Highest zone-center phonon (calculated without LO-TO splitting): calculated and measured

URu2Si2 (I4/mmm): calculated: hybrid DFT (HSE06) 418 cm⁻¹; DFT (r2SCAN) 416 cm⁻¹; DFT (LDA) 475 cm⁻¹; DFT (PBEsol) 465 cm⁻¹; DFT (PBE) 438 cm⁻¹ | expt.: 434 cm⁻¹ (body-centred tetragonal, single crystal, 300 K, Raman scattering); 429.1 cm⁻¹ (body-centred tetragonal, single crystal, inelastic neutron scattering)
α-RbN3: calculated: r2SCAN+rVV10 2101 cm⁻¹; r2SCANh 2127 cm⁻¹; DFT (PBEsol) 2092 cm⁻¹; DFT (r2SCAN) 2100 cm⁻¹ | expt.: 2008 cm⁻¹ (infrared)
BCl (P42/nmc): calculated: r2SCAN+D3(BJ) 1374 cm⁻¹; PET-OMat-S+D3(BJ) (machine-learned potential) 1367 cm⁻¹; HSE06+D3 1390 cm⁻¹; DFT (LDA) 1379 cm⁻¹; rVV10 1338 cm⁻¹ | expt.: 1302 cm⁻¹ (Raman and infrared spectroscopy)
BaCa(CO3)2 (P21/m): calculated: DFT (r2SCAN) 1524 cm⁻¹ | expt.: 1511 cm⁻¹ (295 K, Raman scattering)
BNH2 (P43212): calculated: HSE06+D3(BJ) 3649 cm⁻¹; rVV10 3476 cm⁻¹; PET-MAD-S 1.6+D3(BJ) (machine-learned potential) 3560 cm⁻¹; r2SCAN+D3(BJ) 3601 cm⁻¹ | expt.: 3442 cm⁻¹ (105 K, ATR infrared spectroscopy)
gray As: calculated: DFT (LDA) 236.4 cm⁻¹; DFT (PBE) 243.5 cm⁻¹; PBE+D3(BJ) 238.4 cm⁻¹; DFT (PBEsol) 229.4 cm⁻¹; HSE06+D3(BJ) 265.1 cm⁻¹ | expt.: 257 cm⁻¹ (A1g mode, crystalline arsenic, Raman)
NbAs2 (C2/m): calculated: PET-OMat-S+D3(BJ) (machine-learned potential) 284.5 cm⁻¹; N12 306.9 cm⁻¹; PET-OMAD-S (machine-learned potential) 276.1 cm⁻¹; DFT (PBEsol) 293.8 cm⁻¹; DFT (r2SCAN) 289.4 cm⁻¹ | expt.: 300 cm⁻¹ (monoclinic, single crystal, 10 K, polarized Raman scattering)
Ca5Ir3O12 (P-62m): calculated: DFT (r2SCAN) 671 cm⁻¹ | expt.: 657.3 cm⁻¹ (single crystal, 295 K, polarised Raman scattering)